Simulation summary

With SevenNet-l3i5 (machine-learned potential), we obtain for NbC (Fm-3m) (keeping the HfC lattice) (remark: without LO-TO splitting) an ω$_{max}$(Γ) of 377 cm⁻¹. Experimentally, unstrained NbC (Fm-3m) has a zone-centre TO phonon of 17 THz (zone-centre optical mode, TO and LO not distinguished).
With GGA-PBEsol, we obtain for RuMnSe$_4$ (Cmmm) a net magnetic moment μ of 0.5 μB/atom.
Calculations on an isolated sheet of AgGaSSe with PW91 yield a density of states within about 0.2 eV of the Fermi energy of 0.745 states/eV per atom.
With HSE06 hybrid DFT, we obtain for an isolated sheet of MoW$_2$S$_3$Se$_3$ a computed electronic band gap of 2.2 eV.
Calculations on AgSbOSe (P3m1) with GGA-PBE yield a computed electronic band gap of 0.0 eV.
With GLLB-SC, we obtain for an isolated sheet of SnPtS$_4$ (+1% uniaxial strain along the shortest lattice vector) an orientationally averaged effective hole mass (harmonic average) of 0.540 m₀.
Calculations on Te$_3$Cl$_2$ (P2$_1$/c) with optB88-vdW (remark: doubtful: it includes the strain energy of another functional's geometry) yield a formation energy of -0.4 eV per atom. As measured, it has a formation enthalpy of -154.14 kJ/mol (298.15 K, e.m.f.).
With r2SCAN meta-GGA, we obtain for Ba$_3$ZrTi$_2$O$_9$ (Pmm2) (+2% strain applied along the [001] axis) an average volume per atom of 14 Å³ per atom.
Calculations on PdPtCo$_2$O$_4$ (C2/m) (+1% (010) biaxial strain) with SevenNet-l3i5 (machine-learned potential) yield an average volume per atom of 11 Å³ per atom.
Calculations on cubic PbTiO3 (Pm-3m) with TPSS yield an arithmetic mean of the Voigt and Reuss shear moduli of 101.7 GPa, a Hill-averaged Young's modulus of 258.8 GPa, a C11 of 327.7 GPa, a C12 of 119.5 GPa and a C44 of 100.2 GPa. Measurements on it find a C11 of 234 GPa (cubic paraelectric, 783 K) and a C44 of 62 GPa (cubic paraelectric, 783 K). Measurements on PbTiO3 (P4mm) find a Young's modulus of 81 GPa (298 K).
With r2SCAN meta-GGA, we obtain for GaScSi$_2$O$_7$ (C2) a formation energy of -3.0 eV per atom.
Calculations on ordered PbSi$_{0.5}$Ge$_{1.5}$ (Cm) with GGA-PBE yield a density of states within about 0.2 eV of the Fermi energy of 0.133 states/eV per atom, an arithmetic mean of the Voigt and Reuss shear moduli of 25.46 GPa, a Hill-averaged Young's modulus of 64.07 GPa, a Poisson's ratio (Voigt–Reuss–Hill average) of 0.258, a polycrystalline P-wave velocity of 3.533 km/s and a transverse sound velocity v$_t$ of the polycrystalline aggregate of 2.017 km/s.
Calculations on beta-Si$_3$N$_4$ (P6$_3$/m) (+1.5% strain applied along the [11-20] axis) with GGA-PBE yield a unit-cell parameter c of 2.921 angstrom, a ρ of 3.112 g/cm3, a mean nearest-neighbour distance of 1.747 angstrom, a shortest bond length from Si to its first coordination sphere of 1.744 angstrom, a longest center-to-vertex distance in the Si coordination polyhedron of 1.756 angstrom and a mean transverse normal strain of -0.396 %. In experiments on unstrained Si3N4 (β (hP14), P63/m), a = 7.608, c = 2.911 Å. In experiments on unstrained Si3N4 (β, P63/m), the density is 3200 kg/m³, or 3.2 g/cm³.
Calculations on HfSiO$_4$ (R-3m) (-0.75% (0001) biaxial strain) with r2SCAN meta-GGA yield a computed min. direct gap of 5.304 eV.
Calculations on LiTaO$_3$ (R-3c) (at a pressure of 4 GPa) with r2SCAN meta-GGA (remark: doubtful) yield an orientationally averaged effective hole mass (harmonic average) of 0.765 m₀.
With rev-vdW-DF2, we obtain for ZrPtS$_4$ (P2/m) an orientationally averaged effective hole mass (harmonic average) of 0.568 m₀.
Calculations on MgZnO2 (R-3m) (+3% uniaxial strain along [0001]) with GGA-PBE yield a lowest q = 0 optical phonon frequency ν$_{opt}$ (minus sign if imaginary) of 135.4 cm⁻¹ and a mean high-frequency relative permittivity of 4.121.
With PBE+D3(BJ), we obtain for Mo$_3$SnS$_4$Se$_4$ (Pmm2) (-2.25% (010) biaxial strain, out-of-plane dimension fixed) a mean nearest-neighbour distance of 2.461 angstrom, a shortest bond length from Se to its first coordination sphere of 2.518 angstrom and a longest center-to-vertex distance in the Se coordination polyhedron of 2.697 angstrom.
With GGA-PBE, we obtain for RuNi$_2$Ge$_6$ (P-3m1) (keeping the RuNi$_2$Si$_6$ lattice) a density of states within about 0.2 eV of the Fermi energy of 0.339 states/eV per atom.
Calculations on ordered Hf$_{0.5}$Zr$_{0.5}$O$_2$ (I4$_1$/a) (+1% strain applied along the [001] axis) with r2SCAN meta-GGA yield a mean transverse normal strain of -0.102 %.
With GGA-PBEsol, we obtain for monoclinic GaAlO$_3$ (C2/m) (+0.8% strain applied along the [100] axis) an orientationally averaged effective hole mass (harmonic average) of 4.304 m₀, an E$_{strained}$ − E$_{unstrained}$ of 0.344 meV atom⁻¹ and a stress along the uniaxial loading direction (positive for tension) of 1.291 GPa.
With GGA-PBEsol, we obtain for Hf2CN (R-3m) (+0.75% uniaxial strain along [0001]) a density of states within about 0.2 eV of the Fermi energy of 0.231 states/eV per atom, an E$_{strained}$ − E$_{unstrained}$ of 0.867 meV atom⁻¹ and a stress along the uniaxial loading direction (positive for tension) of 3.209 GPa.
Calculations on Ru$_3$NiGeSi$_3$ (Pm) with r2SCAN meta-GGA yield a density of states within about 0.2 eV of the Fermi energy of 0.385 states/eV per atom.
Calculations on 6H-ZnSe (P63mc) (started as P63mc) with GGA-PBE yield an average volume per atom of 24 Å³ per atom. Experimentally, ZnSe (F-43m) has a volume of 22.76 Å³/atom (diffraction).